formula & space group & case & method & calculated band gap [eV] & experimental value \\
\hline
K2TeBr4I2 & I4/m, #87 & -3% equibiaxial strain in (001) & HSE06 & 2.40 & - \\
t-selenium & - & pressurized to 4 GPa & r²SCAN+rVV10 & 0.52 & Se (hexagonal selenium, P3121) at ambient pressure: band gap = 1.8 eV (quoted experimental value) \\